Simulation summary

compound	symmetry	system	method	remark	result	lab value
Ti₄PdHg intermetallic	P4/mmm	-	r2SCAN+rVV10	-	theoretical band gap 0.00 eV	-
Mg₄ZnO₅ (magnesium zinc oxide)	Immm	-	HSE06 hybrid DFT	-	theoretical smallest direct gap 5.463 eV	-
Ga₄PAs₂Sb	I4̄	-	LC-ωPBE	-	lowest optical phonon at the zone centre (negative if imaginary) 90.80 cm⁻¹	-
Ba₄ZrSnO₈ (barium zirconium tin oxide)	Cmmm	-	PET-OMat-S (machine-learned potential)	doubtful: the cell and its end members may not have kept one structure	energy of mixing from Ba2ZrO4 and Ba2SnO4 in the I4/mmm structure -6.790 meV/atom	-
V3Zn	Cmmm	-	r2SCAN meta-GGA	-	electron-phonon coupling constant λ 0.642; electrons' mean free path at 300 K 3.261 nm	-
W₂AlC (tungsten aluminum carbide)	Cm	-	GGA-PBEsol	-	volume 12.9 Å³ per atom	-
Al2PAs	P-4m2	at 4 GPa	GGA-PBEsol	-	volume 20.7 Å³ per atom	-
In₂Sb₂S₃Se₃	R3m	-	DFT-LDA	doubtful	mean electron effective mass 0.27 electron masses	-
YPtP2	I-4m2	-	HSE06 hybrid DFT	-	formation energy -1.23 eV per atom	-
BaFeRhP₂ (barium iron rhodium phosphide)	I4̄m2	uniaxial strain ∥ [001]: +1%	HSE06 hybrid DFT	-	volume 18.7 Å³ per atom	-
ScTiPtGa intermetallic	P4mm	-	GGA-PBEsol	-	resistivity at 300 K 42.3 μΩ cm	-
Rb₂In₂PbSn intermetallic	P4mm	applied [001]–[110] shear of +5.4%	HSE06 hybrid DFT	-	lowest optical phonon at the zone centre (negative if imaginary) 30.35 cm⁻¹	-
α-Zn₂V₂O₇	C2/c	-1.5% strain along [001], no Poisson relaxation	GGA-PBEsol	without LO-TO splitting	highest zone-center phonon frequency 968 cm⁻¹	-
InAlN₂ (indium aluminum nitride)	R3̄m	(112̄0)-plane biaxial strain: -0.8%	DSH	-	theoretical smallest direct gap 3.721 eV	Al0.5In0.5N (alloy, wurtzite, P63mc): optical gap 2.56 eV (film, sputtered on sapphire, degenerate n-type 10^20-10^21 cm-3, Burstein-Moss shifted)
Zr₃In intermetallic	Pmmm	-	optB86b-vdW	doubtful	mean Fermi velocity 2.633 10⁵ m/s	-
SiSe₂	P6₃22	-	HSE06 hybrid DFT	-	volume 33.8 Å³ per atom	SiSe2 (Ibam): volume 28.28 Å³/atom (diffraction)